| formula | symmetry | system | theory | remark | result | expt. |
|---|---|---|---|---|---|---|
| bcc Pt | - | - | AM05 | - | DOS near E$_{F}$ (about ±0.2 eV) 0.948 states/eV per atom; avg. Fermi velocity v$_{F}$ 6.867 10⁵ m/s; total energy with respect to the face-centered cubic phase 119.9 meV per atom | - |
| alpha-MnS | - | - | LDA | not the ground state; without LO-TO splitting | top zone-centre optical mode 280 cm-1 | highest zone-centre phonon = 185 cm⁻¹ (rock salt, infrared reflectance) |
| hexagonal perovskite NiRbCl$_{3}$ | - | biaxial ε$_{∥}$ = -1.5%, (0001) plane | PBE | - | unit-cell parameter a 7.005 Å; unit-cell parameter c 6.002 Å; mass per unit volume 3.262 g/cm3; nearest-neighbor distance averaged over all atoms 2.630 Å; min. Ni–1NN distance 2.411 Å; longest Ni–X distance (X = first-shell neighbor) 2.411 Å | unstrained NiRbCl3 (P63/mmc): a = 6.955, c = 5.906 Å (diffraction) |
| orthorhombic Fe$_{2}$PdPt$_{3}$Ni$_{2}$ intermetallic | Pmmm | - | LAK | - | calculated E$_{gap}$ 0.00 eV | - |
| tetragonal Zn$_{2}$SeTe | P$\bar{4}$m2 | - | PBE | - | E$_{f}$ -0.57 eV atom⁻¹ | - |
| rhombohedral ruthenium cobalt nickel silicide RuCo$_{2}$NiSi$_{8}$ | R3m | uniaxial [0001] strain of -3% | GFN1-xTB (tight binding) | - | average volume per atom 14.5 A^3/atom | - |
| trigonal AuCoSn$_{2}$ intermetallic | P3m1 | biaxial ε$_{∥}$ = +0.5%, (0001) plane | PBEsol | doubtful: the average over energy may be far from the value at the Fermi level itself, and can even change the other way | DOS near E$_{F}$ (about ±0.4 eV) 0.672 states/eV per atom | - |
| rutile SnO2 | P42/mnm | - | PET-OMAD-S+D3(BJ) (machine-learned potential) | - | elastic stiffness c11 168.9 GPa; elastic stiffness c12 226.5 GPa; elastic stiffness c13 143.7 GPa; elastic stiffness c33 399.1 GPa; elastic stiffness c44 89.45 GPa | C11 = 261.7 GPa (cassiterite (rutile structure), 298 K), C12 = 177.2 GPa (cassiterite (rutile structure), 298 K), C13 = 155.5 GPa (cassiterite (rutile structure), 298 K), C33 = 449 GPa (single crystal, ultrasonic pulse superposition), C44 = 103.7 GPa (single crystal) |
| rhombohedral gallium aluminum antimonide GaAlSb$_{2}$ | R3m | - | HSE06@PBE | - | calculated smallest direct gap 0.646 eV | - |
| TiGe3O8 | Pmmm | - | SevenNet-0 (machine-learned potential) | - | E$_{f}$ -2.00 eV atom⁻¹ | - |
| hexagonal lead beryllium sulfide PbBeS$_{2}$ | P$\bar{6}$m2 | - | r2SCAN+rVV10 | - | directionally averaged hole effective mass (harmonic mean) 1.159 m₀ | - |
| monoclinic ruthenium nickel silicide RuNi$_{3}$Si$_{4}$ | Pm | - | GFN1-xTB (tight binding) | - | average volume per atom 14.1 A^3/atom | - |
| SnGe4SiN8 | C2/m | -1.2% biaxial strain in the (010) plane | PBE | - | average volume per atom 10.3 A^3/atom | - |
| Pb5C4Ge | P3m1 | at 2 GPa | r2SCAN | - | DOS near E$_{F}$ (about ±0.2 eV) 0.217 states/eV per atom | - |
| orthorhombic PbGeO$_{4}$ | Cmmm | - | SevenNet-0 (machine-learned potential) | - | G$_{Hill}$ 61.02 GPa; isotropic Young's modulus in the Voigt–Reuss–Hill (VRH) scheme 160.2 GPa | - |
| rhombohedral indium gallium oxide InGaO$_{3}$ | R$\bar{3}$ | uniaxial [11$\bar{2}$0] strain of -1.5% | PBE | - | strain energy 1.695 meV per atom; axial stress under uniaxial loading (tensile positive) -2.956 GPa | - |
| hexagonal zirconium chromium nitride Zr$_{2}$CrN$_{3}$ | P$\bar{6}$m2 | P = 4 GPa | CHGNet 0.3.0 (machine-learned potential) | - | average volume per atom 11.2 A^3/atom | - |
| hexagonal SiO$_{2}$ | P6$_{2}$22 | uniaxial [0001] strain of -1.5% | LDA | - | average volume per atom 13.4 A^3/atom | unstrained SiO2 (P6222): volume = 13.23 Å³/atom (diffraction) |
| monoclinic GeSiO$_{4}$ | P2$_{1}$/c | uniaxial [001] strain of -0.75% | rigid-ion Morse (force field) | - | average volume per atom 8.8 A^3/atom | - |
| orthorhombic Al$_{3}$Ga$_{2}$N$_{4}$As | Imm2 | - | PBEsol | - | average volume per atom 12.7 A^3/atom | - |
| tetragonal Zn$_{4}$GeSi$_{3}$P$_{8}$ | P$\bar{4}$ | - | LDA | - | average volume per atom 18.6 A^3/atom | - |
| monoclinic aluminum tantalum oxide AlTaO$_{4}$ | C2/m | biaxial ε$_{∥}$ = -3%, (001) plane | PBEsol | - | strain energy 29.15 meV per atom; average of the two in-plane principal stresses (tension taken as positive) -13.35 GPa | - |
| orthorhombic yttrium scandium aluminum nitride YScAlN$_{3}$ | Imm2 | biaxial ε$_{∥}$ = +1.2%, (001) plane | r2SCAN | - | average volume per atom 11.8 A^3/atom | - |
| cubic VCo$_{2}$Sn intermetallic | Fm$\bar{3}$m | - | PBEsol | - | E$_{f}$ -0.12 eV atom⁻¹ | - |